Computed values

| crystal | space group | system | theory | remark | result | observed |
|---|---|---|---|---|---|---|
| InN6Y5 | P2/m | - | HSE06 | - | mean atomic volume 14.2 Å³ per atom | - |
| AuBa2P2Pd | P-6m2 | 6 GPa | r2SCAN | doubtful: the average over energy may be far from the value at the Fermi level itself, and can even change the other way | density of states within about 0.2 eV of the Fermi energy 0.191 states/eV per atom | - |
| AgCdCuSe4Si | I-4 | - | PET-OMat-S (machine-learned potential) | without LO-TO splitting | highest Γ-point phonon frequency 383 cm-1 | - |
| RhPt2Zn4 | I4/mmm | - | sX-LDA | doubtful | density of states within about 0.2 eV of the Fermi energy 0.281 states/eV per atom | - |
| In4PbS3 | I4/mmm | - | PBEsol | - | formation energy -0.30 eV/atom | - |
| PdPtSe4 | C2/m | (100) plane strained biaxially by -1.5% | r²SCAN+D3(BJ)-ATM | - | density of states within about 0.2 eV of the Fermi energy 0.282 states/eV per atom; energy relative to the unstrained structure 4.563 meV atom⁻¹; average in-plane stress (tensile positive) -2.417 GPa | - |
| SnGe5 | P3m1 | at 6 GPa | SevenNet-l3i5 (machine-learned potential) | without LO-TO splitting | highest Γ-point phonon frequency 269 cm-1 | - |
| BaCaOS | P63mc | - | r2SCAN | doubtful | hole effective mass mh* harmonically averaged over directions 2.917 m_0 | - |
| BGa3P4 | R3m | - | GFN1-xTB (tight binding) | - | G_VRH 40.18 GPa; VRH Young's modulus 103.8 GPa; c11 132.2 GPa; c12 62.34 GPa; c13 46.25 GPa; c33 174.2 GPa | - |
| At2BaH2MgO2 | Cm | - | r²SCAN+rVV10 | doubtful: it includes the strain energy of another functional's geometry | formation energy -1.82 eV/atom | - |
| RhPtNi2Ge2 | P4mm | - | HSE06 | - | density of states within about 0.2 eV of the Fermi energy 0.290 states/eV per atom | - |
| CdHgSSe | Cc | - | HSE06 | - | mean atomic volume 27.4 Å³ per atom | - |
| CuSb2 | Pnnm | - | HSE06 | - | formation energy 0.09 eV/atom | - |
| CaCu4Bi2 | R-3m | - | PBEsol | - | formation energy -0.08 eV/atom | - |
| L12 ZrAl3 | Pm-3m | - | LDA | - | formation energy -0.50 eV/atom | ZrAl3 (D023 tetragonal (tI16), I4/mmm): formation enthalpy = -206.4 kJ/mol (298 K, solution calorimetry in liquid Al) |
| CuNTi3 | P63/mmc | - | PET-OMat-S (machine-learned potential) | - | lowest optical phonon frequency at Γ (imaginary shown as negative) -67.52 cm-1 | - |